At the DFT (LDA) level, MgSO4 (space group Cmcm) shows a calculated lowest direct bandgap of 5.666 eV. According to HSE06@PBE, MoSSe (space group P3m1) (-0.5% biaxial strain in the (0001) plane) has a calculated lowest direct bandgap of 1.261 eV. According to PET-OMat-S+D3(BJ) (machine-learned potential), Mo3WSe8 (space group Imm2) (+3.6% biaxial strain in the (010) plane) has a strain energy of 32.19 meV atom⁻¹ and a mean in-plane stress (negative in compression) of 6.920 GPa. According to PBE+D3(BJ), hexagonal W₃ReSe₈ (space group P6̄m2) (at 6 GPa) (remark: doubtful: the average over energy may be far from the value at the Fermi level itself, and can even change the other way) has a DOS within ~0.4 eV of E_F of 0.237 states/eV per atom. According to r²SCAN+rVV10, orthorhombic KScHf₂O₆ (space group Amm2) has a hole eff. mass (directional harmonic avg.) of 1.801 m_0. At the PET-OMAD-S (machine-learned potential) level, trigonal InAl₂Sb₃ (space group P3m1) shows a volume per atom of 30.8 Å³ per atom. At the HSE03 level, a sheet of Ge2SeTe shows an E_vac − E_VBM of 4.39 eV. In experiments on unstrained SrTiO3 (cubic perovskite, Pm-3m), the highest zone-centre phonon is 544 cm⁻¹ (single crystal, 300 K, infrared ellipsometry). At the DFT-PBEsol level, rhombohedral SrTiO₃ (space group R3m) (on the lattice of BaTiO3) (remark: without LO-TO splitting) shows an ω_max(Γ) of 541 cm^-1. At the DFT (LDA) level, monoclinic Ga₄Al₃As₇ (space group Cm) (-1.2% biaxial strain in the (100) plane) shows a hole eff. mass (directional harmonic avg.) of 0.157 m_0, a strain energy of 3.232 meV atom⁻¹ and a mean in-plane stress (negative in compression) of -1.972 GPa. As measured, GdAlO3 (Pnma) has an ordered moment of 6.1 μB (for Gd, below 0.83 of the Néel temperature, neutron diffraction). At the DFT-PBEsol level, cubic GdAlO₃ (space group Pm3̄m) shows a largest local spin magnetic moment μ_spin of 6.903 μ_B. According to DFT (LDA), a 2D form of ordered Hf₀.₅Zr₀.₅Se₂ (+3% uniaxial strain along a shortest lattice vector, other dimensions held) has a mean nearest-neighbour (NN) spacing of 2.640 Å, a height difference Δz between the highest and lowest atoms of 3.081 Å, a shortest Se–X distance (X in the first shell) of 2.629 Å and a d_max from Se to its first coordination shell of 2.668 Å. According to DFT-PBE, cubic Be₄MnZn (space group F4̄3m) has a theoretical density of 4.547 g/cc, a mean nearest-neighbour (NN) spacing of 2.266 Å, a unit-cell edge length a of 6.113 Å and a Mn-site bond length averaged over the 16 nearest neighbours of 2.560 Å. According to PET-OMAD-S (machine-learned potential), monoclinic ordered Ge₁.₅Si₁.₅N₄ (space group C2) (+4.5% biaxial strain in the (100) plane, other dimensions held) has a strain energy of 60.57 meV atom⁻¹ and a mean in-plane stress (negative in compression) of 18.99 GPa. At the DFT (LDA) level, orthorhombic BaSrZr₂O₆ (space group Amm2) (-0.75% uniaxial strain along [010]) shows a m_e* of 0.50 m_0. At the DFT-HSE06 level, a 2D form of GaInSe₃ shows a calculated energy band gap of 0.57 eV. According to PBE+U, orthorhombic RbMnZrF₇ (space group Cmcm) has a formation energy of -3.62 eV atom⁻¹. At the PBE0@PBE level, a 2D form of PtPdS₄ (-3% biaxial strain in its plane) shows an E_vac − E_VBM of 6.93 eV. According to revPBE, zinc-blende SiGe (space group F-43m) has a volume per atom of 22.2 Å³ per atom. According to DFT-r2SCAN, monoclinic MgZn₃SSe₃ (space group Pm) (+2% biaxial strain in the (001) plane) has a m_e* of 0.16 m_0. At the MACE-MPA-0 (machine-learned potential) level, trigonal Co₃Ni₄Cu (space group P3m1) (-2% biaxial strain in the (10-10) plane) shows a volume per atom of 10.8 Å³ per atom. Experimentally, PbSe (Fm-3m) has a volume of 28.67 Å³/atom (298 K, diffraction). At the DFT-PBE level, clausthalite (PbSe) shows a volume per atom of 30.0 Å³ per atom. At the DFT-PBE level, trigonal ordered HfSe₁.₂Te₀.₈ (space group P3m1) shows a DOS within ~0.4 eV of E_F of 0.188 states/eV per atom. At the PBE+U level, rhombohedral SrCoV₃O₈ (space group R3̄m) shows a unit-cell edge length a of 5.931 Å and a length of lattice vector c of 18.30 Å. At the r²SCAN+D3(BJ) level, hexagonal K₅NaTe₃ (space group P6̄2m) shows a calculated energy band gap of 1.55 eV.